Within HLE16, RbAgZnS$_{2}$ in Cmme is found to have a conduction-band effective mass of 0.48 m0.
Within HSEsol, a nanosheet of AuGaBrI$_{3}$ in P1 (layer count 1) (remark: doubtful) is found to have an IP of 6.95 eV.
Within HSE, Be$_{4}$Si$_{3}$CN$_{8}$ in C2 is found to have a m$_{h}$* (harmonic average over directions) of 0.680 m0 and a formation energy referenced to the I$\bar{4}$2d phases of BeCN$_{2}$ and BeSiN$_{2}$ of 68.83 meV atom⁻¹.
GdV6Sn6 in P6/mmm was studied in GGA-PBEsol, where its lattice parameter along the a axis equals 5.441 Å and its length of lattice vector c equals 9.148 Å. Experimentally, GdV6Sn6 (P6/mmm) has a = 5.535, c = 9.18 Å (MgFe6Ge6-type hexagonal, single crystal, 300 K, single-crystal X-ray diffraction).
Within GGA-PBEsol, the (11$\bar{2}$0) Sc$_{4}$NiCu$_{2}$Ga surface in R$\bar{3}$m (11.4 Å thick layer) is found to have a WF of 3.65 eV.
Cr3C2 in Cmcm was studied in r²SCAN, where its lattice parameter along the a axis equals 2.809 Å, its unit cell dimension b equals 9.170 Å and its length of lattice vector c equals 6.843 Å.
Within LAK, a $\mathrm{Br_{O}}$ center in ZnO in F$\bar{4}$3m (on 1 of 16 sublattice sites) (remark: doubtful: it includes the strain energy of another functional's geometry) is found to have an energy of substitution of 3.27 eV.
Within HSE, the (110) La$_{2}$NiSn$_{4}$ surface in Amm2 (4.8 Å thick layer) (remark: doubtful: it includes the strain energy of another functional's geometry) is found to have a surface energy of 0.98 J/m2.
A $\mathrm{Sb_{Sn}}$ center in GeSi$_{3}$C$_{3}$Sn in Pm (on 1 of 4 sublattice sites) was studied in PBEsol+D3(BJ) (remark: doubtful: it includes the strain energy of another functional's geometry), where its energy of substitution equals 1.19 eV.
Within HSE, Hf$_{2}$MnIr$_{2}$NiAl$_{2}$ in P$\bar{4}$m2 is found to have a DOS within ~0.4 eV of E$_{F}$ of 0.263 states/eV per atom.
MoRh in P4/mmm was studied in PET-OMat-S (machine-learned potential), where its mean atomic volume equals 14.7 Å³/atom.
Sc3Ru2IrAl3 in P-62m was studied in HSE, where its calculated bandgap energy equals 0.00 eV.
In$_{4}$Ga$_{2}$ScAlO$_{12}$ in P1 was studied in MACE-MPA-0 (machine-learned potential), where its bulk modulus B$_{0}$ equals 72 GPa.
Within r²SCAN, the (110) ordered Mg$_{0.5}$Zn$_{0.5}$Se surface in Pna2$_{1}$ (10.7 Å thick layer) is found to have a calculated bandgap energy of 2.52 eV.
The (001) surface of W2P3 in C2/m (7.6 Å film) was studied in HSE, where its DOS within ~0.2 eV of E$_{F}$ equals 0.435 states/eV per atom.
SrAg$_{5}$Al$_{7}$ in Imm2 was studied in GGA-PBEsol, where its E$_{form}$ equals -0.20 eV/atom.